Simulation summary

tetragonal HfNi₄Ga₃ in P4/mmm by MACE-MPA-0 (machine-learned potential) (remark: doubtful: it relaxed to a cell whose proportions differ from the given one's by over 8%) -> atomic volume 13.3 Å^3/atom
Ga4AlAs4Sb in R3m by HSE06 hybrid DFT -> atomic volume 24.1 Å^3/atom
monoclinic AsP₅ in Cm by r2SCAN+D3(BJ) -> atomic volume 20.3 Å^3/atom
orthorhombic ZrPtGe in Pnma by r2SCAN meta-GGA -> atomic volume 17.1 Å^3/atom; vs measured: volume 16.91 Å³/atom (295 K, diffraction)
cubic TiMo₃ in Fm-3m by EAM (force field) -> atomic volume 16.0 Å^3/atom
pseudobrookite-type Al₂TiO₅ by r2SCAN meta-GGA -> atomic volume 10.2 Å^3/atom
orthorhombic Au₃CuIn in Pmmn by PET-MAD-S 1.6 (machine-learned potential) -> atomic volume 18.5 Å^3/atom
Fe6Ga in C2/m by r2SCAN meta-GGA -> atomic volume 11.9 Å^3/atom
monoclinic BiSbOS₂ in Cm by SevenNet-0 (machine-learned potential) -> atomic volume 24.0 Å^3/atom
orthorhombic Co₆Mg₃Al₂Si in Immm by r2SCAN+rVV10 -> atomic volume 11.7 Å^3/atom
FeCuAs2O6 in R3 by DFT (PBEsol) -> atomic volume 11.6 Å^3/atom
hexagonal LuNiPb in P-62m by DFT (PBEsol) -> atomic volume 19.4 Å^3/atom
tetragonal Zn₂SeTe in I-42d by Stillinger-Weber (force field) -> atomic volume 25.6 Å^3/atom
tetragonal HfRu₂Si₂ in I4/mmm by PET-OMAD-S (machine-learned potential) -> atomic volume 15.1 Å^3/atom
trigonal KRhSe₂ in P-3m1 by HSE06 hybrid DFT -> atomic volume 23.0 Å^3/atom
cubic Ti₆Ga₂O in Fm-3m by MACE-MPA-0 (machine-learned potential) -> atomic volume 15.1 Å^3/atom
monoclinic Ni₃Cu₄ in C2/m by PET-OMat-S (machine-learned potential) -> atomic volume 11.3 Å^3/atom
monoclinic TaMn₂S₆ in C2/m by rVV10 -> atomic volume 18.8 Å^3/atom
orthorhombic KCaClBr₂ in Cmcm by DFT (PBEsol) -> atomic volume 29.7 Å^3/atom
tetragonal Mn₄Fe₃CoAl₄ in I4mm by r2SCAN meta-GGA (remark: doubtful: the cell isn't fully relaxed) -> atomic volume 12.8 Å^3/atom
orthorhombic ZnMg₃S₄ in Fmm2 by PET-OMat-S+D3(BJ) (machine-learned potential) -> atomic volume 21.5 Å^3/atom
tetragonal Cs₂NbSeCl₅ in I4mm by r2SCAN meta-GGA -> atomic volume 32.1 Å^3/atom
Y8C2Bi3Sb in Amm2 by MACE-MPA-0 (machine-learned potential) -> atomic volume 26.4 Å^3/atom
rhombohedral Mg₂Cd₃SSe₄ in R3m by HSE06 hybrid DFT -> atomic volume 27.2 Å^3/atom